Calculated properties

At the vdW-DF3-opt2 level, naphthalene (C<sub>10</sub>H<sub>8</sub>) shows a volume of 9 Å³ per atom. In experiments on it, the volume is 9.50 Å³/atom (80 K, diffraction). According to PET-OMat-S (machine-learned potential), B<sub>2</sub>CoMn in Pmc2<sub>1</sub> (at p = 4 GPa) has a volume of 8 Å³ per atom. At the mBEEF level, Ac<sub>2</sub>HfN<sub>2</sub>Te<sub>2</sub> in I4/mmm shows a volume of 25 Å³ per atom. At the PET-MAD-S 1.6 (machine-learned potential) level, BaAg2SiO3Se in Cmm2 (+2% biaxial strain in the (100) plane) shows a volume of 18 Å³ per atom. At the r2SCAN meta-GGA level, HP-clinoenstatite MgO<sub>3</sub>Si (under biaxial strain of +2% in the (100) plane) shows a volume of 10 Å³ per atom. As measured, unstrained MgO3Si (Pbca) has a volume of 10.42 Å³/atom (diffraction). According to r2SCAN meta-GGA, Cs2ThBr6 in Fm-3m has a volume of 40 Å³ per atom. According to DFT (PBEsol), MgPb<sub>4</sub>S<sub>5</sub> in R-3m has a volume of 24 Å³ per atom. According to r2SCAN meta-GGA, AgAuLi<sub>2</sub>P<sub>4</sub> in P1 has a volume of 18 Å³ per atom.